DFT results

According to SevenNet-0 (machine-learned potential), CoPt$_{2}$NiV$_{4}$ (Pm, monoclinic) has an E$_{f}$ of -0.3 eV/atom. At the SevenNet-l3i5 (machine-learned potential) level, Ti$_{3}$Ta$_{3}$Al$_{2}$C$_{4}$ (P3m1, trigonal) shows an E$_{f}$ of -0.7 eV/atom. At the optB88-vdW level, tetragonal ZnGeSi2N4 (I-4) (under uniaxial strain of -2% in the [001] direction) shows a theoretical electronic band gap of 0.0 eV. At the PET-MAD-S 1.6 (machine-learned potential) level, Tl$_{2}$ClBr (P4/mmm, tetragonal) shows a bulk modulus B of 23 GPa. At the SevenNet-0+D3(BJ) (machine-learned potential) level, 1T-SnSe2 (P-3m1) (-1.5% biaxial strain in the (0001) plane) shows an energy difference ΔE with respect to the unstrained lattice of 3.472 meV/atom and an average in-plane stress (σ$_{xx}$ + σ$_{yy}$)/2 (tensile > 0) of -1.521 GPa. According to revPBE, A15 V3Si (Pm-3n) (+3% biaxial strain in the (001) plane) has a density of states N(E) averaged over approximately E$_{F}$ ± 0.2 eV of 1.246 states/eV per atom. According to MACE-MPA-0 (machine-learned potential), FePt$_{3}$Co$_{2}$ (Pmmm, orthorhombic) has a Hill-averaged shear modulus G$_{H}$ of 102.4 GPa and a polycrystalline Young's modulus (Hill) of 266.7 GPa. According to LDA, VWS2Se2 (P-6m2) has a magnetic moment per atom of 0.0 Bohr magnetons per atom. At the MACE-MPA-0 (machine-learned potential) level, SnGe (I-4m2) shows an average volume per atom of 29 Å3/atom. According to PBEsol, a sheet of PbBi2Te4 has an average nearest-neighbor distance of 3.109 Å, a thickness between the outermost atoms of 11.27 Å, an a-axis length of 4.398 Å and a ⟨d⟩ from the Pb site to its 6 NNs of 3.196 Å. According to PBE+D3, wurtzite zinc(II) sulfide has an average volume per atom of 20 Å3/atom. Experimentally, it has a volume of 19.81 Å³/atom (diffraction). According to PBE, Ta$_{3}$C$_{2}$ (P6$_{3}$/mmc, hexagonal) has an average volume per atom of 13 Å3/atom. At the PBE level, ZrNiSi$_{2}$ (Pmn2$_{1}$, orthorhombic) shows a density of states N(E) averaged over approximately E$_{F}$ ± 0.2 eV of 0.308 states/eV per atom. At the PET-OMat-S (machine-learned potential) level, Y$_{2}$SSe$_{2}$ (P-6m2, hexagonal) shows a Hill-averaged shear modulus G$_{H}$ of 16.19 GPa, a polycrystalline Young's modulus (Hill) of 44.29 GPa, an elastic stiffness constant C$_{11}$ of 89.07 GPa, an elastic stiffness constant C$_{12}$ of 69.44 GPa, an elastic stiffness constant C$_{13}$ of 12.74 GPa and an elastic stiffness constant C$_{33}$ of 136.3 GPa. At the GFN1-xTB (tight binding) level, Pb4SnTe5 (C2/m) (remark: without LO-TO splitting) shows a highest phonon wavenumber at q = 0 (without LO–TO splitting) of 177 1/cm. According to SevenNet-l3i5 (machine-learned potential), Li$_{2}$VNbO$_{6}$ (P4/m, tetragonal) has a lowest optical phonon frequency at Γ (imaginary shown as negative) of -424.4 1/cm. At the PBE+D3(BJ) level, ScIn$_{2}$P$_{2}$As (P-6m2, hexagonal) shows a density of states N(E) averaged over approximately E$_{F}$ ± 0.2 eV of 0.122 states/eV per atom. At the PBEsol level, FeCoO$_{2}$ (P4/mmm, tetragonal) (+1.5% (001) biaxial strain) (remark: not the ground state) shows a (001) out-of-plane strain of -1.469 %. According to PBE, NiCuAl$_{2}$ (P2/m, monoclinic) (remark: doubtful: it includes the strain energy of another functional's geometry) has an E$_{f}$ of -0.3 eV/atom. According to r2SCAN, CuAl$_{3}$ (P4/mmm, tetragonal) has a density of states N(E) averaged over approximately E$_{F}$ ± 0.2 eV of 0.282 states/eV per atom and a Fermi-surface average of v$_{F}$ of 11.48 10⁵ m/s. At the PBE level, PdAl2 (Fm-3m) shows an a-axis length of 5.944 Å, a density ρ of 5.074 g cm⁻³ and an average nearest-neighbor distance of 2.574 Å. At the PBE level, Mn$_{2}$AlSb (P2$_{1}$, monoclinic) (-1% [001] uniaxial strain) shows a theoretical electronic band gap of 0.0 eV. At the PBEsol level, SrTi$_{2}$SnO$_{6}$ (P4/mmm, tetragonal) shows an E$_{f}$ of -2.8 eV/atom. At the PBE level, half-Heusler HfNiSi (-1.5% (001) biaxial strain) (remark: doubtful) shows a conduction-band effective mass of 0.67 m₀. At the PBE level, MgZn$_{4}$SeTe$_{4}$ (Imm2, orthorhombic) (+1.2% [001] uniaxial strain) shows a conduction-band effective mass of 0.10 m₀. According to PBEsol, Hf$_{4}$ZrN$_{5}$ (R-3m, rhombohedral) (-1% (0001) biaxial strain) has an average volume per atom of 11 Å3/atom. According to HSE06@PBE, Mo$_{3}$WS$_{8}$ (Pmm2, orthorhombic) (-1.6% (010) biaxial strain) has a theoretical electronic band gap of 1.3 eV. According to PET-MAD-S 1.6 (machine-learned potential), TaReMo2P4 (Pmm2) has an average volume per atom of 15 Å3/atom. According to PET-MAD-S 1.6 (machine-learned potential), InTe (indium(II) telluride) (R3m, rhombohedral) (remark: doubtful: it includes the strain energy of another functional's geometry) has an E$_{f}$ of -0.5 eV/atom. Experiment gives InTe (I4/mcm) a formation enthalpy of -71.2 kJ/mol (298.15 K, direct synthesis in a calorimetric bomb). At the AM05 level, rock-salt hafnium mononitride shows a density of states N(E) averaged over approximately E$_{F}$ ± 0.2 eV of 0.301 states/eV per atom, a Fermi-surface average of v$_{F}$ of 10.97 10⁵ m/s, a Hill-averaged shear modulus G$_{H}$ of 168.9 GPa, a polycrystalline Young's modulus (Hill) of 424.5 GPa, an elastic stiffness constant C$_{11}$ of 650.3 GPa and an elastic stiffness constant C$_{12}$ of 110.6 GPa. In experiments on HfN (Fm-3m), the shear modulus is 174 GPa (rock salt), the Young's modulus is 498 GPa (rock salt, orientation average from single-crystal elastic constants), the C11 is 679 GPa (295 K, neutron scattering) and the C12 is 119 GPa (295 K, neutron scattering). According to PBE, Al$_{3}$As$_{2}$Sb (C222$_{1}$, orthorhombic) has a m$_{h}$* (harmonic average over directions) of 0.201 m₀ and an energy per atom referenced to the I-4m2 atomic arrangement of -6.610 meV/atom. According to GLLB-SC, InAl$_{2}$Sb$_{3}$ (P3m1, trigonal) (-0.5% [0001] uniaxial strain) has a theoretical E$_{g}$^dir of 1.514 eV.